First-principles data

HSE06@PBE run on GaAl2BN4 (P3m1), at 12 GPa finished: computed smallest direct gap = 5.232 eV
r2SCAN meta-GGA run on ReWSe2Te2 (P-6m2) finished: density of states within about 0.2 eV of the Fermi level = 0.465 states/eV per atom
DFT (PBEsol) run on InCo2As (P21) finished: formation energy = -0.03 eV per atom
MACE-MPA-0 (machine-learned potential) run on cubic GeTe (Fm-3m) finished: longitudinal speed of sound in a polycrystal = 3.876 km/s, transverse speed of sound in a polycrystal = 2.294 km/s, elastic Debye temperature = 251.8 K [observed: GeTe (R3m): longitudinal speed of sound = 3.3 km/s (polycrystal, resonant ultrasound spectroscopy), transverse speed of sound = 1.8 km/s (polycrystal, resonant ultrasound spectroscopy); GeTe (trigonal, distorted NaCl, R3m): Debye temperature = 205 K (calorimetric, 3-D Debye fit to heat capacity, 50 K to room temperature)]
MACE-MPA-0 (machine-learned potential) run on PbSi5C3Ge3 (P3m1), +0.75% uniaxial strain along [1-100] finished: volume = 17.1 Å³ per atom
r2SCAN meta-GGA run on SnC (P63mc), +1% biaxial strain in the (0001) plane finished: hole mass (harmonic mean over directions) = 0.225 m_e, energy relative to the unstrained cell = 3.181 meV/atom, mean in-plane stress, positive in tension = 3.265 GPa
PBE+D3(BJ) run on Cu3AgO2 (R-3m) finished: computed band gap = 0.73 eV
DFT (PBE) run on NbTaLi2S6 (R-3), -1.5% uniaxial strain along [0001] finished: density of states within about 0.2 eV of the Fermi level = 0.052 states/eV per atom
PET-OMat-S (machine-learned potential) run on TlCu2S2 (I4/mmm) finished: formation energy = -0.27 eV per atom
DFT (PBEsol) run on ZnMgAg2H6 (Fm-3m) finished: density = 5.273 g/cm³, mean distance to the nearest neighbour = 1.952 Å, lattice constant a = 7.321 Å, mean distance from the Ag site to its 12 nearest neighbours = 2.589 Å
DFT (PBE) run on AlIn6Sb7 (Cm) finished: formation energy = -0.13 eV per atom
MEAM (force field) run on hcp Li (P63/mmc) finished: bulk modulus = 14 GPa [observed: Li (bcc, Im-3m): bulk modulus = 12.1 GPa (single crystal, from stiffness constants)]